First-principles data

| Formula | Symmetry | Functional | Remark | B/G | P-wave velocity V_P [km/s] | Sound velocity v_T (shear mode) [km/s] | v_m [km/s] | Debye temperature T_D [K] | Minimum lattice thermal conductivity [W/(m K)] | experiment |
|---|---|---|---|---|---|---|---|---|---|---|
| C5H6N10O | P-1 | r2SCAN+rVV10 | - | 2.10 | 4.35 | 2.35 | 2.62 | 374 | 1.2 | - |
| Cs2LiLuCl6 | Fm-3m | r2SCAN+rVV10 | - | 1.77 | 3.44 | 1.95 | 2.17 | 214 | 0.45 | - |
| SnCuNd3S7 | P63 | r2SCAN | - | 2.25 | 4.22 | 2.23 | 2.49 | 261 | 0.60 | - |
| VS | P63/mmc | r2SCAN | - | 1.47 | 6.49 | 3.88 | 4.30 | 511 | 1.3 | - |
| Pd5CuSe8 | F-43m | r2SCAN | metallic, and in good metals electrons carry most of the heat | 4.43 | 4.12 | 1.71 | 1.94 | 210 | 0.56 | - |
| GaIrV | P-62m | r2SCAN | metallic, and in good metals electrons carry most of the heat | 2.19 | 5.23 | 2.78 | 3.11 | 384 | 1.0 | - |
| full-Heusler Pd2LiGe | - | r2SCAN | metallic, and in good metals electrons carry most of the heat | 4.02 | 4.50 | 1.95 | 2.20 | 274 | 0.82 | Debye temperature = 244 K (from the heat capacity's T³ term, on a polycrystal) |
| Nb4AlSb2 | I4/mcm | r2SCAN | metallic, and in good metals electrons carry most of the heat | 1.60 | 5.47 | 3.19 | 3.54 | 391 | 0.91 | - |
| Ca2C | P4/mmm | r2SCAN | metallic, and in good metals electrons carry most of the heat | 1.53 | 5.46 | 3.22 | 3.57 | 349 | 0.71 | - |
| InAg4Ca | F-43m | r2SCAN | metallic, and in good metals electrons carry most of the heat | 2.79 | 3.75 | 1.85 | 2.07 | 226 | 0.55 | - |
| PdPtAu2 | R3m | r2SCAN | metallic, and in good metals electrons carry most of the heat | 4.28 | 3.74 | 1.58 | 1.79 | 210 | 0.60 | - |
| In4ScCaO8 | R3m | r2SCAN | metallic, and in good metals electrons carry most of the heat | 3.32 | 5.87 | 2.72 | 3.06 | 378 | 1.1 | - |
| YSc2Hf3N6 | C2/m | r2SCAN | metallic, and in good metals electrons carry most of the heat | 1.34 | 7.12 | 4.36 | 4.81 | 626 | 1.7 | - |
| In4Pd2Ho5 | Pbam | r2SCAN | metallic, and in good metals electrons carry most of the heat | 1.93 | 3.66 | 2.02 | 2.25 | 233 | 0.52 | - |
| Y8SiP3Se4 | R-3m | r2SCAN | metallic, and in good metals electrons carry most of the heat | 1.49 | 5.58 | 3.32 | 3.68 | 381 | 0.82 | - |
| AgPdCrO4 | Imma | r2SCAN+U | - | 4.17 | 5.73 | 2.44 | 2.76 | 360 | 1.1 | - |